Calculated properties

r2SCAN+rVV10 predicts that ScGaS3 in P-3m1 has an atomic volume of 21.6 A^3/atom. r2SCAN+rVV10 predicts that PaZrSb in I4/mmm has an atomic volume of 24.9 A^3/atom. r2SCAN+rVV10 gives LaBN2 in R-3m an atomic volume of 16.7 A^3/atom. Experiment gives LaBN2 (P-1) a volume of 12.64 Å³/atom (diffraction). r²SCAN predicts that gamma′-Cu3Al has an atomic volume of 12.0 A^3/atom. r2SCAN+rVV10 predicts that Ti2Ta2Hg2C3 in P-3m1 has an atomic volume of 13.7 A^3/atom. r²SCAN gives Co5Si2B in I4/mcm an atomic volume of 9.9 A^3/atom. r²SCAN predicts that GdCuO3 in R-3c has an atomic volume of 10.8 A^3/atom. r2SCAN+rVV10 predicts that CsYZr3N5 in P63mc has an atomic volume of 14.5 A^3/atom.